Calculated properties

When MnTe (P63/mmc) is calculated with PBEsol, the volume is 21.5 Å³/atom. As measured, it has a volume of 25.08 Å³/atom (diffraction).